Simulation summary

orthorhombic SrBi2Ta2O9 [Cmc21, #36] / r²SCAN / cell volume per atom 14 Å3/atom; vs expt.: volume 13.63 Å³/atom (diffraction)